Computed values

When tetragonal Cd4SbAsI2 (space group I-4, #82) is calculated with PBEsol, the B0 is 31 GPa.
When hexagonal cesium yttrium sulfide CsYS2 (space group P63/mmc, #194) is calculated with PBEsol, the V/N is 27.9 Å^3/atom.
We ran PET-OMAD-S (machine-learned potential) on tetragonal In2BP3 (space group I-4m2, #119) (uniaxial strain ε = +1.5% along [001]) and found that its κl,avg (300 K) is 14.44 W/(m·K), its κph(300 K) perpendicular to the c axis is 16.71 W/(m·K) and its mean phonon thermal conductivity κph at room temperature, excluding phonon-isotope scattering is 14.55 W/(m·K).
We ran r2SCAN on orthorhombic cesium magnesium tin silicide Cs4Mg2SnSi (space group Amm2, #38) and found that its V/N is 45.3 Å^3/atom.
When FeSi-type RuGe (uniaxial strain ε = +0.5% along [110]) is calculated with SevenNet-0 (machine-learned potential), the lowest optical-branch frequency at the BZ center (negative for an imaginary mode) is 62.66 cm^-1.
When half-Heusler MgCuSb (space group F-43m, #216) is calculated with PET-OMat-S (machine-learned potential), the V/N is 20.2 Å^3/atom. As measured, it has a volume of 19.55 Å³/atom (diffraction).
When trigonal intermetallic MgScHf (space group P3m1, #156) is calculated with HSE06, the c13 is 14.83 GPa, the c33 is 149.8 GPa, the c44 is 35.70 GPa, the Hill-averaged Poisson ratio is 0.216, the aggregate compressional wave velocity VP is 4.563 km s⁻¹ and the transverse acoustic velocity vT in polycrystalline form is 2.745 km s⁻¹.
When rhombohedral Mg4ZnS3Se2 (space group R3m, #160) (-1% (0001) biaxial strain) is calculated with optPBE-vdW, the strain energy is 1.684 meV atom⁻¹ and the mean in-plane stress σ∥ (positive = tensile) is -1.065 GPa.
When triclinic tin lead gold bromide SnPbAuBr7 (space group P1, #1) is calculated with DD-r2SCANH, the calculated Eg (direct) is 2.260 eV.
When tetragonal BaO2 is calculated with HSE06, the V/N is 16.5 Å^3/atom. In the lab, it shows a volume of 16.33 Å³/atom (diffraction).
When tetragonal barium strontium sulfide BaSr3S4 (space group P4/mmm, #123) is calculated with PBEsol, the total (electronic + ionic) dielectric constant is 12.8.
When tetragonal HfZr2SiO8 (space group I-42m, #121) (at a pressure of 20 GPa) is calculated with CAM-B3LYP, the calculated Eg (direct) is 9.700 eV.
When NbCdI4 (space group C2/m) is calculated with LDA (remark: doubtful: it includes the strain energy of another functional's geometry), the formation enthalpy is -0.68 eV/atom.
When trigonal MgHg5Se4Te2 (space group P3m1, #156) (-2% (0001) biaxial strain) is calculated with LC-ωPBE, the V/N is 28.6 Å^3/atom.
When Ba2ScBiO6 (space group Fm-3m) is calculated with r2SCAN (remark: doubtful), the harmonic mean of the directional hole effective masses is 1.191 mₑ.
We ran MACE-MPA-0 (machine-learned potential) on KAl2NbO6 (space group R3) and found that its formation enthalpy is -2.66 eV/atom.